La3RuZn2 [P4/mmm], -1.6% biaxial strain in the (001) plane | DFT-HSE06 | cell volume per atom 25 Å³/atom
Mg4RhPd2Au [No. 166], uniaxial strain ε = +1% along [0001] | DFT-HSE06 | cell volume per atom 16 Å³/atom
Sn4Pb [No. 87] | optB88-vdW | cell volume per atom 31 Å³/atom
AgNCO [No. 148], P = 4 GPa | PET-MAD-S 1.6 (machine-learned potential) | cell volume per atom 15 Å³/atom [experiment: AgNCO (R-3) at ambient pressure: volume 16.27 Å³/atom (diffraction)]
TiRh7 [No. 225] | DFT (LDA) | cell volume per atom 13 Å³/atom
Li7Sb [No. 187] | OFR2 | cell volume per atom 18 Å³/atom
CaLa2VO6 [No. 148] | DFT-r2SCAN | cell volume per atom 13 Å³/atom
Zr2PtAl3 [No. 65] | DFT-r2SCAN | cell volume per atom 18 Å³/atom
Rb4KH5 [No. 166] | DFT (LDA) | cell volume per atom 23 Å³/atom
Ni3ZnC [Pm-3m], +0.8% biaxial strain in the (001) plane | DFT-PBEsol | cell volume per atom 10 Å³/atom
In4BiSb3 [No. 215] | DFT (LDA) | cell volume per atom 34 Å³/atom
SrLaZnNbO6 [P1] | DFT-PBEsol | cell volume per atom 13 Å³/atom
PrAuPb [No. 186] | DFT-PBEsol | cell volume per atom 25 Å³/atom
Cd2Zn3S2Se3 [No. 44], +1.5% equibiaxial strain in (001) | DFT-PBEsol | cell volume per atom 23 Å³/atom
fergusonite YTaO4 [No. 15], P = 4.5 GPa | DFT-HSE06 | cell volume per atom 12 Å³/atom [experiment: YTaO4 (P2/c) at ambient pressure: volume 12.21 Å³/atom (diffraction)]
beta-Y2Si2O7 | DFT-PBEsol | cell volume per atom 13 Å³/atom [experiment: volume 12.92 Å³/atom (280 K, diffraction)]
HgMg5S3Se3 [No. 156] | BEEF-vdW | cell volume per atom 26 Å³/atom
Cs2Li2TiTe4 [No. 21] | DFT-PBEsol | cell volume per atom 35 Å³/atom
YZrIr2Al [No. 119], uniaxial strain ε = +2.4% along [001] | mBEEF | cell volume per atom 20 Å³/atom
SrLiSb [P-6m2] | DFT-HSE06 | cell volume per atom 29 Å³/atom [experiment: SrLiSb (Pnma): volume 27.29 Å³/atom (diffraction)]
ScNbP2 [R-3m] | MACE-MPA-0 (machine-learned potential) | cell volume per atom 17 Å³/atom
RuCuP [No. 216] | MS0 | cell volume per atom 13 Å³/atom
Hf3Ru2Ga [No. 123] | DFT-HSE06 | cell volume per atom 17 Å³/atom
CoAu3 [R-3m] | EAM (force field) | cell volume per atom 16 Å³/atom
Heusler TiCo2Ge | DFT (LDA) | cell volume per atom 12 Å³/atom
Y2SnSe4 [No. 12] | optB88-vdW | cell volume per atom 30 Å³/atom
Y2ScInN4 [No. 65], P = 2.5 GPa | PET-MAD-S 1.6 (machine-learned potential) | cell volume per atom 13 Å³/atom
AlInNb2O8 [No. 3] | SevenNet-l3i5+D3(BJ) (machine-learned potential) | cell volume per atom 11 Å³/atom
NaCdPS4 [No. 82] | DFT-PBEsol | cell volume per atom 26 Å³/atom
layered LiCoO2 [R-3m] | DFT-r2SCAN | cell volume per atom 8 Å³/atom [experiment: volume 8.06 Å³/atom (diffraction)]
SiP [No. 164], -0.5% equibiaxial strain in (0001) | PET-OMat-S+D3(BJ) (machine-learned potential) | cell volume per atom 19 Å³/atom [experiment: unstrained SiP (Cmc21): volume 20.64 Å³/atom (293 K, diffraction)]
TiTa5Pt2 [No. 115] | SG4 | cell volume per atom 17 Å³/atom